How well do first-principles methods describe pyrite-type OsSe2?

Volume. Calculations give 17.58 Å³/atom with revTPSS, 17.46 Å³/atom with HSE06, 17.93 Å³/atom with optB86b-vdW, 17.42 Å³/atom with PET-OMAD-S (machine-learned potential), 18.08 Å³/atom with PBE, 17.58 Å³/atom with OFR2, 17.49 Å³/atom with PBEsol, 17.78 Å³/atom with r2SCAN, 18.16 Å³/atom with PET-OMat (a learned potential that was trained on PBE), at its own relaxed structure and not DFT's, 17.15 Å³/atom with LDA, 17.9 Å³/atom with MACE-MPA-0 (machine-learned potential), 17.6 Å³/atom with PBE+D3, 18.41 Å³/atom with BEEF-vdW and 17.47 Å³/atom with PBE0. Measurements give 17.52 Å³/atom (diffraction).

Lattice constant a. Calculations give 5.939 Å with HSE06, 6.036 Å with optB88-vdW, 6.043 Å with RPBE, 5.993 Å with optB86b-vdW, 5.943 Å with PBEsol, 6.136 Å with BLYP, 5.904 Å with LDA, 5.98 Å with r2SCAN, 6.011 Å with PBE, 5.988 Å with vdW-DF3-opt2, 6.098 Å with rVV10, 5.954 Å with r²SCANh, 5.937 Å with SCAN and 5.941 Å with PBE0. In the lab it is 5.945 Å (pyrite type), 5.93 Å (C2 (pyrite type)) and 5.946 Å (pyrite type, X-ray diffraction).

Formation energy. Calculations give -0.193 eV/atom with rev-vdW-DF2, -0.215 eV/atom with r²SCAN-L, -0.287 eV/atom with PET-MAD (a learned potential that was trained on r²SCAN), at its own relaxed structure and not DFT's, -0.419 eV/atom with HSEsol, -0.352 eV/atom with HSE06, -0.29 eV/atom with RPA, on the r²SCAN structure, -0.269 eV/atom with r2SCAN, -0.365 eV/atom with PBE0, -0.305 eV/atom with r²SCAN+D3, -0.275 eV/atom with r²SCAN+rVV10, corrected for spin-orbit coupling, -0.328 eV/atom with r²SCANh, -0.269 eV/atom with LDA, -0.17 eV/atom with PBE and -0.261 eV/atom with OFR2. Measurements give -28.7 kcal/mol, or -0.415 eV/atom (formation enthalpy, 298 K), -120.1 kJ/mol, or -0.4149 eV/atom (formation enthalpy, 298.15 K) and -136 kJ/mol, or -0.4698 eV/atom (formation enthalpy, powder, 298 K, torsion effusion decomposition pressures).